Q: What does vdW-DF-cx give for Bi4Sb2Te9 [C2/m] (+1.5% biaxial strain in the (001) plane) (remark: doubtful: the gap is so narrow that the bands may be crossed or inverted)?
A: The calculated min. direct gap is 0.095 eV.

Q: What does HSE06@PBE give for silver aluminum telluride (AgAlTe₂) [I4̄2d] (+2.25% biaxial strain in the (001) plane)?
A: The calculated min. direct gap is 1.776 eV.
As measured, unstrained AgAlTe2 (I-42d) has a band gap of 2.3 eV.

Q: What does HSE06@PBE give for Mg₃Zn₂CdS₃Se₃ [P31m] (+2.4% uniaxial strain along [0001])?
A: The calculated min. direct gap is 2.707 eV.

Task: estimate the GW (G0W0@PBE) result for the gallium aluminum oxide GaAlO₃ [R3c].
Answer: calculated min. direct gap 6.245 eV
In experiments on GaAlO3 (alloy, R-3c), the band gap is 6.45 eV (film, XPS energy-loss onset).